First-principles data

When B1 LuS is calculated with PBE, the mean atomic volume is 19.4 Å3/atom. When it is measured, the volume is 19.21 Å³/atom (diffraction).
When C₂SiTi (P6₃mc) is calculated with LDA, the mean atomic volume is 11.3 Å3/atom.
When OII-HfO₂ is calculated with r2SCAN, the mean atomic volume is 9.8 Å3/atom. Experimentally, HfO2 (P21/c) has a volume of 11.53 Å³/atom (diffraction).
When Pd₃Sn (P-6m2) (+2.4% (0001) biaxial strain) is calculated with SevenNet-0 (machine-learned potential), the mean atomic volume is 17.9 Å3/atom. In the lab, unstrained Pd3Sn (Pm-3m) shows a volume of 15.71 Å³/atom (diffraction).
We ran MACE-MPA-0 (machine-learned potential) on MnNiPt (P3m1) (remark: not the ground state) and found that its mean atomic volume is 13.8 Å3/atom.
We ran PET-OMAD-S (machine-learned potential) on CGe₂Si₂Sn (I-4m2) and found that its mean atomic volume is 18.8 Å3/atom.
When corundum-type Mg₄O₉Ta₂ is calculated with PET-MAD-S 1.6 (machine-learned potential), the mean atomic volume is 10.7 Å3/atom. When it is measured, the volume is 10.82 Å³/atom (diffraction).
When Sn2SiGe3 (Cm) (+1% uniaxial strain along [010]) is calculated with r2SCAN, the mean atomic volume is 26.2 Å3/atom.